First-principles data

Cd₂STe [P4̄m2, no. 115], biaxial ε_∥ = +1.5%, (001) plane / PBEsol / transverse speed of sound in a polycrystal 1.666 km/s / elastic Debye temperature 180.6 K
gallium aluminum antimonide (GaAl₃Sb₄) [P4̄m2, no. 115] / PBEsol / transverse speed of sound in a polycrystal 2.546 km/s / elastic Debye temperature 274.0 K
scandium aluminum nitride (ScAlN₂) [P4/nmm, no. 129], biaxial ε_∥ = +2.4%, (001) plane / PBEsol / transverse speed of sound in a polycrystal 6.115 km/s / elastic Debye temperature 925.3 K
gallium aluminum arsenide (GaAl₂As₃) [I4̄m2, no. 119] / PBEsol / transverse speed of sound in a polycrystal 3.102 km/s / elastic Debye temperature 361.7 K
Ba2TeSe [P4/mmm] / PET-OMAD-S (machine-learned potential) / transverse speed of sound in a polycrystal 1.873 km/s / elastic Debye temperature 183.4 K
VLu₂PO₈ [I4̄m2, no. 119] / LDA / transverse speed of sound in a polycrystal 3.162 km/s / elastic Debye temperature 464.8 K
In₂PN [P4̄m2, no. 115] / PBEsol / transverse speed of sound in a polycrystal 2.487 km/s / elastic Debye temperature 305.8 K
LuTi3N4 [Pm-3m] / PET-OMAD-S (machine-learned potential) / transverse speed of sound in a polycrystal 4.574 km/s / elastic Debye temperature 696.6 K
Na4H3F [Pm-3m] / PET-OMAD-S (machine-learned potential) / transverse speed of sound in a polycrystal 3.673 km/s / elastic Debye temperature 507.4 K
Zr₂N₂S [P3̄m1, no. 164], biaxial ε_∥ = +3%, (0001) plane / PBEsol / transverse speed of sound in a polycrystal 3.777 km/s / elastic Debye temperature 510.0 K
Zn₂SSe [P4̄m2, no. 115], biaxial ε_∥ = -2%, (001) plane / PBEsol / transverse speed of sound in a polycrystal 2.505 km/s / elastic Debye temperature 306.1 K
K2IBr [P4/mmm] / PBEsol / transverse speed of sound in a polycrystal 1.517 km/s / elastic Debye temperature 147.8 K
intermetallic AuCuAl₂ [P2/m, no. 10] / PBE / transverse speed of sound in a polycrystal 1.809 km/s / elastic Debye temperature 243.8 K
gallium aluminum phosphide (GaAlP₂) [P4̄m2, no. 115], biaxial ε_∥ = +1%, (001) plane / PBEsol / transverse speed of sound in a polycrystal 3.897 km/s / elastic Debye temperature 471.1 K
9R Li / PBEsol / transverse speed of sound in a polycrystal 2.947 km/s / elastic Debye temperature 362.4 K [experimental value: Li (cubic, Im-3m): transverse speed of sound 2.706 km/s (0 K); Li (phase not stated): Debye temperature 344 K (low temperature limit)]
calcium palladium phosphide (CaPd₂P₂) [Fmmm, no. 69] / PBEsol / transverse speed of sound in a polycrystal 2.880 km/s / elastic Debye temperature 378.5 K [experimental value: CaPd2P2 (I4/mmm): Debye temperature 278 K (single crystal, calorimetric, relaxation calorimetry)]
indium aluminum nitride (InAl₂N₃) [P3m1, no. 156], biaxial ε_∥ = -1.5%, (0001) plane / PBEsol / transverse speed of sound in a polycrystal 4.149 km/s / elastic Debye temperature 606.9 K
hafnium zirconium vanadium nitride (HfZrV₂N₄) [P4/mmm, no. 123] / PBEsol / transverse speed of sound in a polycrystal 4.308 km/s / elastic Debye temperature 654.1 K
strontium calcium oxide (SrCaO₂) [P4/mmm, no. 123] / PET-OMAD-S (machine-learned potential) / transverse speed of sound in a polycrystal 3.854 km/s / elastic Debye temperature 512.0 K
Sc₄Se₃S [Pm3̄m, no. 221] / PET-OMAD-S (machine-learned potential) / transverse speed of sound in a polycrystal 3.020 km/s / elastic Debye temperature 375.8 K
scandium titanium nitride (ScTiN₂) [P4/mmm, no. 123] / PET-OMAD-S (machine-learned potential) / transverse speed of sound in a polycrystal 5.957 km/s / elastic Debye temperature 905.0 K
Zr3NbC4 [Pm-3m] / PBEsol / transverse speed of sound in a polycrystal 5.155 km/s / elastic Debye temperature 735.7 K
NiCu2 [Immm] / PBEsol / transverse speed of sound in a polycrystal 2.756 km/s / elastic Debye temperature 414.2 K
intermetallic KNa [Pm3̄m, no. 221] / PBEsol / transverse speed of sound in a polycrystal 1.522 km/s / elastic Debye temperature 135.8 K